Calculated properties

HfRh (space group P4/mmm, tetragonal)
functional: WC
calculated energy band gap: 0.00 eV
lab value: HfRh (phase not stated): band gap = 0 eV (a metal, no gap)

Ga3AlPSb3 (space group R3m), +1% biaxial strain in the (0001) plane, other dimensions held
functional: r2SCAN
density of states N(E) averaged over approximately E_F ± 0.2 eV: 0.034 states/eV per atom
total energy per atom referenced to zero strain: 2.231 meV atom⁻¹
mean biaxial stress (tension positive): 1.379 GPa

Ba3Zn2Pb2Si2 (space group Cm)
functional: MACE-MPA-0 (machine-learned potential)
bulk elastic modulus: 36 GPa

Ru2CoNiAl4 (space group P4mm, tetragonal)
functional: PBEsol
formation energy from the elements: -0.64 eV per atom

BiAlF6 (space group R-3)
functional: HSE06+BSE
median energy of optical excitations: 8.931 eV

BaNi2Si (space group Pmmn, orthorhombic)
functional: r2SCAN
unit-cell edge length a: 4.031 Å
b lattice parameter: 6.491 Å
c lattice constant: 6.036 Å
ρ_calc: 5.947 g cm⁻³
average nearest-neighbor distance: 2.528 Å
lab value: a = 4.068, b = 6.58, c = 5.976 Å (X-ray diffraction, on the paper's own axes)

Cs2MnF4 (space group Fmmm, orthorhombic)
functional: LDA
remark: doubtful
hole effective mass m_h* harmonically averaged over directions: 7.782 m0

InAlSe2 (space group Cm, monoclinic)
functional: PBEsol
formation energy from the elements: -0.62 eV per atom

Br (space group Cmce)
functional: LDA
volume per atom: 27.4 Å³/atom
lab value: volume = 32.99 Å³/atom (170 K, diffraction)

In2Ga4AlSb7 (space group R3m, rhombohedral), +4.5% biaxial strain in the (11-20) plane, other dimensions held
functional: PBEsol
total energy per atom referenced to zero strain: 39.28 meV atom⁻¹
mean biaxial stress (tension positive): 4.213 GPa

Ca8Pd (space group Fm-3m, cubic)
functional: HISS
lowest ω_opt(Γ) (< 0 if imaginary): 64.66 1/cm

Ni3Cu (space group Pmmn, orthorhombic)
functional: PBEsol
magnetic moment per atom: 0.37 Bohr magnetons per atom

BeCd6S7 (space group R3, rhombohedral)
functional: PBEsol
remark: without LO-TO splitting
ω_max(Γ): 493 1/cm

C7H7NO2Se4 (space group P21/c, monoclinic)
functional: HSE06+D3
calculated energy band gap: 2.23 eV

Cu2In3Si2 (space group C2/m, monoclinic)
functional: HSE12
remark: doubtful: it relaxed to a cell whose proportions differ from the given one's by over 8%
density of states N(E) averaged over approximately E_F ± 0.2 eV: 0.308 states/eV per atom

Zr2Pt2GaAl (space group P-6m2, hexagonal)
functional: PET-OMat-S (machine-learned potential)
elastic constant C44: 36.27 GPa
Poisson's ratio (Hill): 0.344
speed of sound (longitudinal, polycrystalline): 4.450 km/s
polycrystalline shear wave velocity: 2.173 km/s
Θ_D (elastic): 280.6 K